Simulation summary

Crystal, Symmetry, System, Functional, Remark, Atomic volume [A^3/atom], experiment
Y₂MgO₄, "Fd-3m, No. 227", -, DFT-HSE06, -, 14.3, -
CuAu-ordered AlGaAs₂, -, biaxially strained by -0.75% in the (100) plane, DFT-PBEsol, -, 22.8, -
wolframite-type MoNiO₄, "P2/c, No. 13", uniaxial strain ε = +1.2% along [100], DFT-r2SCAN, not the ground state, 10.5, -
rutile TiO₂, "P4₂/mnm, No. 136", -, r2SCAN-L, -, 10.5, volume = 10.38 Å³/atom (diffraction)
CsAsSTe, "R3m, No. 160", -, DFT (LDA), -, 28.9, -
GaAgTi₆, "P-6m2, No. 187", -, r2SCAN+SOC, -, 16.6, -
Sn₄NiCu, "P4/mmm, No. 123", -, DFT-r2SCAN, -, 21.1, -
ScIn2AlN4, I-4, -, DFT-PBEsol, -, 13.8, -
KO₂Cl, "Cmcm, No. 63", -, SevenNet-l3i5 (machine-learned potential), -, 19.5, "volume = 18.07 Å³/atom (293 K, diffraction)"
hP12-WB2, P63/mmc, -, r2SCAN+rVV10, -, 9.1, volume = 8.91 Å³/atom (diffraction)
VCu₂KO₄, "I-42m, No. 121", -, AM05, -, 12.6, -
Mo₃Si₂, "P4/mbm, No. 127", -, DFT (LDA), -, 13.9, -